Computed values

[SevenNet-0 (machine-learned potential)] LaPd2As2 (I4/mmm, #139): enthalpy of formation = -0.92 eV atom⁻¹
[CHGNet 0.3.0 (machine-learned potential)] RuV3O8 (Cmmm, #65) (remark: doubtful: it relaxed to a cell whose proportions differ from the given one's by over 8%; without LO-TO splitting): highest Γ-point phonon frequency = 647 cm-1
[GGA-PBE] Pb2TiTaO6 (Pmm2), at 1.5 GPa: a-axis lattice constant = 4.023 Å, unit-cell edge length b = 8.067 Å, lattice parameter c = 4.022 Å, theoretical density = 9.404 g cm⁻³, avg. NN distance rNN = 2.146 Å, mean distance between the titanium site and the 5 closest atoms = 2.014 Å
[GGA-PBEsol] YCrAsS (P4/nmm): enthalpy of formation = -0.93 eV atom⁻¹
[GGA-PBE] HfTiS4, free-standing 2D crystal (remark: doubtful): conduction-band effective mass = 0.42 mₑ
[LDA] BaCaZr2O6 (Imm2, #44): theoretical band-gap energy = 3.68 eV
[LDA] cubic perovskite CsPbI3, under 1 GPa: mean atomic volume = 44.5 A^3/atom; vs lab value: CsPbI3 (Pnma) at ambient pressure: volume = 44.51 Å³/atom (295 K, diffraction)
[GFN1-xTB (tight binding)] beta-tin Si, +2.4% axial strain along [110] at fixed cross-section (remark: without LO-TO splitting): highest Γ-point phonon frequency = 274 cm-1; vs lab value: unstrained Si (diamond, Fd-3m): highest zone-centre phonon = 521 cm⁻¹ (Raman scattering)